| Formula | Symmetry | System | expt. | Functional | Remark | Calculated band gap [eV] |
|---|---|---|---|---|---|---|
| SiCl$_{4}$ | I$\bar{4}$3m | under 2 GPa pressure | - | r2SCAN+D3(BJ) | - | 6.23 |
| MgPdBN | P4/nmm | - | - | TASK | - | 0.00 |
| alpha-PbO$_{2}$ | Pbcn | under 2 GPa pressure | PbO2 (β, P42/mnm) at ambient pressure: optical gap = 1.7 eV | vdW-DF-cx | - | 0.00 |
| CsBrF2 | P63/mmc | on the lattice of CsIF2 | - | BLYP | - | 2.50 |
| HfV$_{2}$N | Cmmm | - | - | DFT-PBEsol | - | 0.00 |
| C$_{6}$H$_{2}$Ga$_{2}$Cl$_{2}$O$_{4}$ | P$\bar{1}$ | - | - | DFT (r2SCAN) | - | 1.56 |
| C$_{14}$H$_{22}$Cl$_{2}$Cu$_{2}$N$_{4}$O$_{2}$ | P$\bar{1}$ | under 2 GPa pressure | - | TASK | - | 0.91 |
| CdAuP | P6$_{3}$/mmc | - | - | SCAN | - | 0.00 |
| Pb$_{3}$HgSe$_{2}$Te$_{2}$ | R$\bar{3}$m | - | - | M06-SX | - | 0.91 |
| Ba4SbTe2Br | I4/mmm | - | - | MS-B86bl | - | 1.05 |
| Fe2Pd9Bi | I4/mmm | I4/mmm order with 67% unlike pairs | - | DFT (r2SCAN) | not the ground state | 0.00 |
| Nb$_{2}$TaSiGe$_{5}$ | C2 | under biaxial strain of +2.4% in the (001) plane, other dimensions fixed | - | PBEsol+DMFT | - | 0.00 |
| Nb$_{3}$SnO$_{8}$ | P2 | - | - | PBEsol+DMFT | - | 0.00 |
| Sr2Ca2AsBiO | I4mm | +1.5% biaxial strain in the (110) plane | - | DFT-PBEsol | - | 0.86 |
| CoAu$_{5}$ | C2/m | - | - | DFT (r2SCAN) | - | 0.00 |
| Li$_{2}$MgI$_{4}$ | Cmmm | - | - | ωB97X | - | 8.80 |
| C$_{14}$H$_{6}$Br$_{2}$O$_{2}$ | P$\bar{1}$ | - | - | r2SCAN+D3(BJ) | - | 1.46 |
| ZnSn$_{3}$O$_{4}$ | P4mm | - | - | HSE06@PBE | - | 1.75 |
| Sr$_{3}$CaS$_{4}$ | P4/mmm | - | - | GW (G₀W₀@r2SCAN) | - | 4.23 |
| Rh$_{7}$Al | Fm$\bar{3}$m | - | - | TPSS | - | 0.00 |
| CrAu$_{4}$ | I4/m | magnetic ordering: 120° spiral | - | hybrid DFT (HSE06) | - | 0.00 |
| MgMnRu2 | R-3m | +3% biaxial strain in the (0001) plane, other dimensions held | - | hybrid DFT (HSE06) | - | 0.00 |
| 2H-YCuO$_{2}$ | - | (10$\bar{1}$0) biaxial strain, ε = -1.2% | unstrained YCuO2 (phase not stated): optical gap = 3.5 eV | DD-RSH-CAM | - | 4.79 |
| Sc$_{2}$TaC$_{2}$ | C2/c | - | - | hybrid DFT (HSE06) | - | 0.00 |
| PbSnS$_{2}$ | Amm2 | (001) biaxial strain, ε = -1% | unstrained PbSnS2 (Pnma): optical gap = 1.05 eV | HISS | - | 0.98 |
| Lu$_{2}$C | P$\bar{3}$m1 | with the lattice vectors of Sc$_{2}$C | - | DFT-PBEsol | - | 0.00 |
| C$_{4}$MnNS$_{5}$ | C2/c | under 4 GPa pressure | - | HSE12s | - | 1.46 |
| C$_{3}$H$_{6}$N$_{8}$O | P2$_{1}$/c | under 2 GPa pressure | - | OFR2 | - | 3.08 |
| Rb$_{2}$MoOCl$_{5}$ | I4mm | with the lattice vectors of Cs$_{2}$MoOCl$_{5}$ | - | DFT (r2SCAN) | - | 1.50 |
| MgTiS$_{3}$ | C2/c | - | - | r2SCAN0 | - | 3.22 |
| SnCdSeTe | P6$_{3}$mc | with the lattice vectors of SnZnSeTe | - | hybrid DFT (HSE06) | - | 0.75 |
| Ag$_{3}$AsO$_{4}$ | R3c | uniaxial strain ∥ [11$\bar{2}$0]: +0.5% | Ag3AsO4 (P-43n): optical gap = 1.55 eV (from a Tauc plot for direct transitions, at an unstated temperature, by diffuse reflectance, on a powder) | GW (G₀W₀@HSE06) | - | 1.81 |